Benchmark for rutile PdF2 (P42/mnm)

Lattice constant a. Calculations give 4.915 Å with PBE. Measurements give 4.956 Å (rutile, X-ray powder diffraction) and 4.931 Å (rutile).

Lattice constant c. Calculations give 3.493 Å with PBE. Experiment gives 3.36 Å (rutile type), 3.367 Å (rutile), 3.389 Å (rutile, X-ray powder diffraction) and 3.38 Å (rutile).

Formation energy. Calculations give -1.415 eV/atom with PBE0, -1.389 eV/atom with HSE06 and -1.11 eV/atom with PBE. Experiment gives -495 kJ/mol, or -1.71 eV per atom (formation enthalpy, at 298 K, by solution calorimetry).